Benchmark for Rb2ScSi4O10F (I4/m)

Volume. Calculations give 14.77 Å³/atom with r2SCAN. Experiment gives 14.63 Å³/atom (298 K, diffraction).